DFT-LDA gives the (001) hafnium phosphide surface [Fm-3m] (film 15.7 angstroms in thickness) a density of states within about 0.2 eV of the Fermi level of 0.405 states/eV per atom.
HSE03 gives the Ta_Mo defect in sodium molybdate [Fd-3m] (1 out of 4) a calculated widest gap near the Fermi level of 4.679 eV, a calculated gap between filled and empty levels of 0.308 eV, a net spin moment of the cell of 1 μB and a largest spin moment on one atom of 0.233 μB. In the lab, undoped Na2MoO4 (Fd-3m) shows an optical gap of 4.57 eV (absorption edge from [F(R)hv]^2 plot, UV-Vis diffuse reflectance).
DFT (r2SCAN) predicts that the (100) SrPd₂Ge₂ surface [I4/mmm] (film 6.5 angstroms in thickness) has a density of states within about 0.2 eV of the Fermi level of 0.469 states/eV per atom.
DFT (PBEsol) predicts that the Mg_Mn defect in Hf₂Mn [Fd-3m] (1 out of 8) has a substitution energy of 1.75 eV.
r2SCAN+D3(BJ)-ATM predicts that the (11-20) ordered GaP₀.₅Sb₀.₅ surface [R3m] (film 8.3 angstroms in thickness) has an ionization energy of 5.07 eV.
DFT-LDA predicts that a two-dimensional crystal of ordered W₀.₅Mo₀.₅O₃ [Pmn2₁] (1 layer thick) (remark: doubtful: it includes the strain energy of another functional's geometry) has a formation energy of -2.30 eV/atom.
DFT (r2SCAN) gives Pd2Al3 [C2/m] (under -1.5% of biaxial strain in the (11-20) plane) a density of states within about 0.4 eV of the Fermi level of 0.230 states/eV per atom.
DFT (PBEsol) predicts that the neutral Hf_Ta defect in HfTaNb₂C₄ [P4mm] (relative to the pure elements, supercell of 32 atoms) has a formation energy of -0.75 eV.
DFT (PBE) predicts that a two-dimensional crystal of tin selenide has a calculated band gap of 0.84 eV.
DFT (PBEsol) gives ordered W₀.₂Mo₀.₈C [Amm2] a volume of 10.2 Å³/atom.
DFT (PBEsol) predicts that KRbCu₂Cl₃Br₃ [Cm] has a volume of 25.7 Å³/atom.
DFT (PBEsol) gives the (110) TiReFeCo surface [P4mm] (film 8.3 angstroms in thickness) a density of states within about 0.2 eV of the Fermi level of 1.274 states/eV per atom, a spin polarisation near the Fermi level of -15.39 % and a largest spin moment on one atom of 1.331 μB.
rev-vdW-DF2 gives GeBi₂Sb₂Te₇ [P-3m1] a lattice constant a of 4.346 Å and a lattice constant c of 23.84 Å.
DFT (PBE) gives the (10-11) surface of ilmenite-type LiNbO3 [R-3] (8.7 Å film) a surface energy of 0.64 J/m2.
PET-OMat-S (machine-learned potential) gives Ni₂AuSn [Fm-3m] (remark: without LO-TO splitting) a highest zone-center phonon frequency of 188 cm-1.
MACE-MPA-0 (machine-learned potential) gives Cs2NO8I [I-4m2] an elastic constant C44 of 3.45 GPa.
DFT (r2SCAN) predicts that the neutral As_Ga defect (next to 2 As and 2 P) in Ga₂Al₃P₃As₂ [Cm] (30 atoms per supercell) has a calculated widest gap near the Fermi level of 0.889 eV and a calculated gap between filled and empty levels of 0.556 eV.
DFT (PBEsol) predicts that V substituting for Ti in Sr2PbTiO6 [P4mm] (1 in 4) (remark: doubtful: it includes the strain energy of another functional's geometry) has a substitution energy of 1.89 eV.
DFT-LDA gives the P_O defect (next to 3 Sn) in ZrSnO₄ [P-3m1] (1 out of 16) a net spin moment of the cell of 1 μB and a largest spin moment on one atom of 0.354 μB.
DFT (PBE) gives the Cl_S defect (next to 3 Cd and 1 Zn) in MgCd₂ZnS₄ [Pm] (x_Cl = 6.25%) a calculated widest gap near the Fermi level of 1.658 eV and a calculated gap between filled and empty levels of 0.000 eV.
DFT (PBE) gives the (001) Ru₂Pt surface [Immm] (film 16.5 angstroms in thickness) a surface energy of 3.17 J/m2.
HSEsol predicts that a (010) slab of mohite (dicopper tin trisulfide) (film 11.6 angstroms in thickness) (remark: doubtful: the cells may differ in a second way, such as a distortion that only some of them made, so their differences needn't come from the stated change) has an electron affinity of 5.13 eV.
DFT-LDA gives the (11-20) surface of SnGe [R-3m] (6.5 Å film, hydrogen-capped) an ionization energy of 4.80 eV.
DFT (PBE) gives the (0001) surface of Ti [P6/mmm] (4.7 Å film) a calculated band gap of 0.00 eV. In the lab, bulk Ti (P63/mmc) shows a band gap of 0 eV (a metal, no gap).
MACE-MPA-0 (machine-learned potential) gives the Zn_Co defect (site 3 of 3) in Fe₉Co₇ [Pm-3m] (1 out of 14) a substitution energy of 0.70 eV.
r2SCAN+D3(BJ) gives H₄MgCdO₄ [C2/m] a mean electron effective mass of 0.38 m_e.
DFT (PBEsol) predicts that the (11-20) NiAs-type nickel(II) sulfide surface (film 3.4 angstroms in thickness) has a mean distance to the nearest neighbour of 2.202 Å, a distance between the film's outermost nuclei of 2.061 Å and a shortest distance between two atoms of 2.202 Å.
DFT (PBEsol) predicts that the Pt_Ag defect (site 2 of 2) in 4H-silver (1 out of 36) (remark: doubtful: it includes the strain energy of another functional's geometry) has a substitution energy of 0.12 eV.
DFT (PBEsol) gives Cu₂AlGaSe₄ [I-4] (remark: doubtful: it includes the strain energy of another functional's geometry) an energy of mixing from CuAlSe2 and CuGaSe2 in the I-42d structure of 1.245 meV/atom.
HSE06@PBE gives wurtzite Si₀.₅Ge₀.₅ [P6₃mc] a calculated widest gap near the Fermi level of 1.004 eV and a calculated gap between filled and empty levels of 1.004 eV. Measurements on Si0.5Ge0.5 (alloy, amorphous) find an optical gap of 1.45 eV (film, hydrogenated a-Si,Ge:H, about 50 at.% Ge, glow discharge, Tauc plot).
MACE-MPA-0 (machine-learned potential) gives the (11-20) AlBN₂ surface [P3m1] (film 5.7 angstroms in thickness) a surface energy of -0.31 J/m2.
PET-MAD-S 1.6 (machine-learned potential) predicts that Ba₃CdGe₄Si [Cm] has a volume of 27.4 Å³/atom.